Simulation summary

When neutral antisite sulfur on the molybdenum sublattice (site 1 of 2) in trigonal ordered W₀.₅Mo₀.₅S₁.₅Te₀.₅ (P3m1) (36-atom host supercell, chemical potentials taken from the elemental phases) is calculated with MACE-MPA-0+D3(BJ) (machine-learned potential), the defect formation energy is 5.24 eV.

We ran DFT-LDA on the (11-20) surface of SnGeSeTe (R3m) (8.3 Å film) and found that its ionization potential is 4.84 eV.

When rhombohedral Ge₃C(112̄0) surface (R3m) (5.4 Å slab) is calculated with DFT (PBE), the work function is 4.60 eV.

We ran DFT (PBEsol) on orthorhombic ordered LaNi₂Si₀.₅Ge₁.₅ (Amm2) and found that its density is 7.576 g/cm³, its mean distance to the nearest neighbour is 2.491 Å, its lattice constant a is 5.871 Å, its lattice constant b is 5.837 Å, its lattice constant c is 9.704 Å and its mean distance from Ge to its 5 nearest neighbours is 2.426 Å.

We ran DFT (PBE) on hexagonal MgZn₂O₃ (P6₃mc) and found that its lattice constant a is 3.295 Å and its lattice constant c is 15.73 Å.

When InAs is calculated with DFT (PBE), the volume is 29.6 Å³ per atom. Experiment gives it a volume of 27.79 Å³/atom (diffraction).

When tetragonal PrCoMnSi₂ (I4̄m2) is calculated with PET-OMat-S (machine-learned potential), the bulk modulus is 108 GPa.

We ran r2SCAN meta-GGA on NbMo2 (P-3m1) and found that its volume is 16.3 Å³ per atom.

We ran PET-OMAD-S (machine-learned potential) on a neutral missing platinum atom in monoclinic PtPdSe₄ (P2/m) (24-atom host supercell, chemical potentials taken from the elemental phases) (remark: doubtful: it includes the strain energy of another functional's geometry) and found that its defect formation energy is 2.57 eV.

When tetragonal BaTeS₂(100) surface (P4̄2₁m) (3.6 Å slab) is calculated with r2SCAN meta-GGA, the theoretical smallest direct gap is 1.275 eV.

When triclinic AlIn₅N₂As₃Sb (P1) is calculated with PET-MAD-S 1.6 (machine-learned potential), the energy of formation is -0.19 eV per atom.

When an ultrathin sheet of CdI2-type HfSe₂ (4L) is calculated with DFT-LDA, the electron affinity is 5.35 eV.

When orthorhombic ordered SnS₁.₅Se₀.₅ (Ima2) is calculated with HSE06 hybrid DFT, the theoretical widest gap near the Fermi level is 1.602 eV and the theoretical gap between filled and empty levels is 1.602 eV.

When monoclinic ordered Si₀.₅Ge₂.₅N₄ (Pm) is calculated with DFT-LDA, the theoretical widest gap near the Fermi level is 2.674 eV and the theoretical gap between filled and empty levels is 2.674 eV.

We ran DFT (PBE) on AlGa3O6 (Cm) (remark: doubtful: it includes the strain energy of another functional's geometry) and found that its energy of formation is -2.04 eV per atom.

We ran GFN1-xTB (tight binding) on Ga substituting for Si (next to 3 C and 1 Ge) in Si3CGe2 (P3m1) (under +2.25% of biaxial strain in the (0001) plane (on the ordered crystal's own axes), 8.33% Ga) and found that its density of states within about 0.4 eV of the Fermi level is 0.161 states/eV per atom.

We ran HSE06@PBE on CsGaS₂-mC16(001) surface (13.8 Å slab) and found that its theoretical band gap is 3.68 eV.

We ran DFT (PBE) on TiN and found that its density of states within about 0.2 eV of the Fermi level is 0.410 states/eV per atom and its mean Fermi velocity is 7.175 10⁵ m/s.

When an ultrathin sheet of monoclinic ordered SnS₀.₅Se₁.₅ (Pm) (2L) is calculated with PBE+D3, the cleavage energy is 0.34 J/m².

We ran r2SCAN+rVV10 on trigonal ordered InAs₀.₅P₀.₅(112̄0) surface (P3m1) (8.4 Å slab) and found that its theoretical smallest direct gap is 1.599 eV.

We ran DFT (PBEsol) on cubic ordered Al₀.₂₅In₀.₇₅As (P4̄3m) and found that its energy of formation is -0.25 eV per atom.

When rhombohedral ZrTaC₂(112̄0) surface (R3̄m) (6.4 Å slab) is calculated with DFT (PBE), the density of states within about 0.2 eV of the Fermi level is 0.434 states/eV per atom.

When the (001) surface of TiW4 (C2/m) (8.2 Å film) is calculated with DFT (PBEsol), the theoretical band gap is 0.00 eV.

When the (10-10) surface of Pb3SeTe2 (P-3m1) (11.6 Å film) is calculated with PET-OMat-S (machine-learned potential), the surface energy is 0.32 J/m².

We ran DFT (PBE) on monoclinic ordered HfMo₀.₅W₀.₅O₅ (Cm) (remark: doubtful: it includes the strain energy of another functional's geometry) and found that its energy of mixing from HfMoO5 and HfWO5 in the Pm structure is 1.390 meV/atom.

When a sheet of PAsO4 (Pnma) (2 layers) is calculated with HSE06@PBE, the electron affinity is 3.96 eV.

We ran PET-OMat-S (machine-learned potential) on trigonal AlB₂P₃(112̄0) surface (P3m1) (6.8 Å slab) and found that its surface energy is 0.92 J/m².

When RbBr (Pm-3m) is calculated with PET-MAD-S 1.6 (machine-learned potential), the volume is 35.4 Å³ per atom. Experimentally, RbBr (Fm-3m) has a volume of 40.65 Å³/atom (diffraction).

When orthorhombic TaWGeSi₃(010) surface (Amm2) (4.6 Å slab) is calculated with MS2, the density of states within about 0.2 eV of the Fermi level is 0.777 states/eV per atom.

We ran DFT (PBE) on neutral antisite iron on the cobalt sublattice in tetragonal Fe₄Co (I4/m) (25 atoms per supercell) and found that its mean outward shift of the defect site's first shell of neighbours is 0.006 Å and its largest shift of a host atom is 0.006 Å.

We ran r2SCAN meta-GGA on cubic ordered InAs₀.₂₅Sb₀.₇₅ (P4̄3m) and found that its theoretical band gap is 0.00 eV.

We ran DFT (PBE) on tetragonal Na3SbS4 (P-421c) and found that its static permittivity is 13.3.